Simulation summary

| formula | symmetry | case | functional | remark | result | measured |
|---|---|---|---|---|---|---|
| rhombohedral vanadium chloride (VCl3) | R-3 | - | r²SCAN | - | cohesive energy 3.78 eV/atom | cohesive energy = 3.76 eV per atom (heats of formation) |
| monoclinic sodium cadmium tin sulfide (Na2CdSnS4) | C2 | using the r2SCAN-rVV10 relaxed structure | G0W0 from r2SCAN, plus r2SCAN's shift by spin-orbit coupling | - | calculated Eg 3.59 eV | - |
| trigonal Te | - | using the r2SCAN-rVV10 relaxed structure | DD-RSH-CAM | without spin–orbit coupling, which may invert its bands | calculated Eg 0.41 eV | band gap = 0.33 eV |
| cubic intermetallic ScNi2 | Fd-3m | - | revTPSS | - | mean atomic volume 13.2 A^3/atom | volume = 13.72 Å³/atom (diffraction) |
| delta-TiH2 | Fm-3m | - | r2SCAN+D4 | - | a-axis length 4.390 Å | a = 4.454 Å (high-temperature form, above 37 C) |
| NaCl-type SrS | - | - | HSE | - | high-frequency dielectric constant 4.20 | electronic permittivity = 4.36 (rock-salt) |
| monoclinic CuHgSe2O6 | P2_1/c | - | HSE | - | calculated Eg^dir 3.86 eV | - |
| wolframite NbInO4 | - | - | revPBE | - | a-axis length 4.922 Å; unit cell dimension b 5.920 Å; lattice constant c 5.226 Å; lattice parameter β 91.09 degrees | a = 4.836, b = 5.771, c = 5.144 Å (powder X-ray diffraction, on the paper's own axes) |
| siderite (FeCO3) | - | - | PBEsol, Reuss's bound, as under hydrostatic pressure | - | bulk modulus K 116 GPa | bulk modulus = 117 GPa |
| chalcopyrite ZnSiAs2 | - | at the r2SCAN geometry | r2SCAN with independent particles and G0W0's gap, where absorption reaches 1 per μm | - | calculated optical gap 2.31 eV | band gap = 1.74 eV (chalcopyrite, 300 K) |
| rock-salt NbC | - | - | HSE | the same as without the splitting, since it is a metal in HSE06 | maximum phonon frequency at Γ with the non-analytical term correction 547 cm^-1 | - |
| tetragonal hafnium germanide (Hf3Ge2) | P4/mbm | - | vdW-DF2 | - | formation energy from the elements -0.43 eV/atom | - |
| rutile TiO2 | - | - | r2SCAN+D4 | - | bulk modulus K 238 GPa | bulk modulus = 213 GPa (Hill average of measured elastic constants) |
| triclinic Cs2In2Te6O16 | P-1 | - | PBE0 | - | calculated Eg^dir 5.24 eV | - |
| EuWO4 | I41/a | - | DFT-LDA | - | formation energy from the elements -2.95 eV/atom | - |
| Ca2CuO3 | Immm | - | MS2 | - | bulk modulus K 122 GPa | - |
| TlInP2Se6 | P-1 | on the r2SCAN+rVV10 structure | G0W0 from r2SCAN | - | calculated Eg 2.48 eV | - |
| tetragonal barium manganese antimonide (BaMn2Sb2) | I4/mmm | - | LAK | - | a-axis length 4.497 Å; lattice constant c 14.800 Å | a = 4.418, c = 14.4 Å (powder, Guinier X-ray diffraction) |
| orthorhombic barium yttrium indium selenide (Ba2YInSe5) | Cmc2_1 | using the r2SCAN-rVV10 relaxed structure | r2SCAN0 | - | calculated Eg^dir 2.96 eV | band gap = 2.31 eV (powder, diffuse reflectance) |
| monoclinic barium gallium selenide (Ba2GaSe4) | P2_1/c | - | vdW-DF-cx | - | a-axis length 13.162 Å; unit cell dimension b 6.402 Å; lattice constant c 20.405 Å; lattice parameter β 104.41 degrees | a = 13.239, b = 6.431, c = 20.643 Å (single crystal, single-crystal X-ray diffraction, on the paper's own axes) |
| monoclinic zirconium selenide (ZrSe3) | P2_1/m | - | HSE | - | mean atomic volume 25.8 A^3/atom | volume = 23.74 Å³/atom (diffraction) |
| CuSiO3·H2O dioptase | - | - | PBE0 | - | a-axis length 14.620 Å; lattice constant c 7.766 Å | a = 14.61, c = 7.8 Å (dioptase (phenacite type)) |
| GdIn3 | Pm-3m | - | rev-vdW-DF2 | in its own antiferromagnetic order | net spin moment 0.00 μB per atom | - |
| rhombohedral Ni3TeO6 | R3 | - | AM05 | - | a-axis length 5.066 Å; lattice constant c 13.782 Å | a = 5.109, c = 13.767 Å (292 K, X-ray diffraction) |